* LiH [No. 160], -4.5% biaxial strain in the (0001) plane: r2SCAN lowest zone-center optical phonon frequency (negative if imaginary) 242.3 cm⁻¹, ⟨ε<sub>∞</sub>⟩ 3.842, zero-frequency electronic refractive index (directional average) 1.960, optical birefringence (extraordinary minus ordinary) 0.035 [measured: unstrained LiH (Fm-3m): refractive index 1.9 (prism indices at 436-589 nm extrapolated to infinite wavelength); unstrained LiH (NaCl type, Fm-3m): electronic permittivity 3.6 (infrared reflectivity oscillator fit)]